formula  symmetry  case  method  remark  result  lab value
In₂AlBN₄  #8  same cell size and shape as Ga₂AlBN₄  r²SCAN  -  electron effective mass 0.33 electron masses  -
CdZn₃S₂Se₂  #35  biaxially strained by +1.6% in the (100) plane  GGA-PBEsol  -  electron effective mass 0.11 electron masses  -
GaAlP₂  #115  -  PBE+D3  without LO-TO splitting  highest zone-center phonon 437 cm⁻¹  -
Mn4Se3Te  Pmm2  -3.6% uniaxial strain along [100]  GGA-PBE  -  lattice constant a 3.718 Å; lattice constant b 6.292 Å; lattice constant c 6.760 Å; density 6.134 g/cm³; mean distance to the nearest neighbour 2.662 Å; shortest distance from Mn to its first shell of neighbours 2.621 Å  -
W2S3Se  Cm  -  PBE+D3(BJ)  -  energy relative to the Pmn21 order 3.700 meV/atom  -
rock-salt SrS  -  under an applied pressure of 3 GPa  HSE06@PBE  -  computed band gap 3.45 eV  SrS (Fm-3m) at ambient pressure: band gap 4.1 eV (298 K)
MnCoIr  Imma  -  SevenNet-l3i5 (machine-learned potential)  not the ground state; without LO-TO splitting  highest zone-center phonon 423 cm⁻¹  -
IrNi₃Si₈  #65  -  SCAN  doubtful: it includes the strain energy of another functional's geometry  formation energy -0.41 eV per atom  -
MnAs  P63/mmc  started as wurtzite  r²SCAN  not the ground state  density of states within about 0.2 eV of the Fermi level 0.247 states/eV per atom; spin polarisation near the Fermi level 87.09 %; largest spin moment on one atom 4.026 μB  ordered moment 3.3 μB (for Mn, 4 K, neutron diffraction)
SbTe  Fm-3m  started as R-3m  AM05  doubtful: it includes the strain energy of another functional's geometry  energy relative to the P-3m1 structure 109.8 meV/atom  -
InAl7N8  Cm  -  GGA-PBEsol  -  volume 11.0 Å³ per atom  -
RbSnBr₃  #221  -  PET-MAD-S 1.6+D3(BJ) (machine-learned potential)  without LO-TO splitting  highest zone-center phonon 71 cm⁻¹  -
CoCu  #187  -  PET-OMat-S (machine-learned potential)  -  volume 11.3 Å³ per atom  -
Ge₂SbGaS₅  #156  -  LDA  doubtful: the gap is so narrow that the bands may be crossed or inverted  computed band gap 0.10 eV  -
ZrC  #225  same cell size and shape as TiC  revPBE  -  bulk modulus 524 GPa  unstrained ZrC (rock salt, Fm-3m): bulk modulus 223.1 GPa (single crystal, from stiffness constants)
CdSnO₂  #99  -  LDA (VWN)  -  computed smallest direct gap 0.971 eV  -
ZrTiCu2  P4mm  -  r²SCAN  -  computed band gap 0.00 eV  -
GeSb₂Se₂Te₂  #160  -  rev-vdW-DF2  -  formation energy -0.17 eV per atom  -
eta-Fe₂C  -  biaxially strained by -1.5% in the (100) plane  SevenNet-l3i5 (machine-learned potential)  -  volume 9.4 Å³ per atom  -
SnSiO₄  #9  [010] axis strained uniaxially by +2.4%  r²SCAN  -  energy relative to the unstrained cell 0.678 meV/atom; uniaxial stress, positive in tension 0.968 GPa  -
2H-AlN  -  [0001] axis strained uniaxially by -1.6%  MEAM (force field)  -  lowest optical phonon at the zone centre (negative if imaginary) 208.4 cm⁻¹  -
K₂AuF₅  #63  -  PBE+D3(BJ)  doubtful  mean electronic relative permittivity 1.982  -
NbMoS₃Se  -  sheet, under an in-plane biaxial strain of -0.5%  GFN1-xTB (tight binding)  -  density of states within about 0.2 eV of the Fermi level 0.811 states/eV per atom; energy relative to the unstrained cell 0.139 meV/atom; mean in-plane stress, positive in tension -0.423 N/m  -
GeTe  -  sheet  LDA  -  electron affinity 3.61 eV  -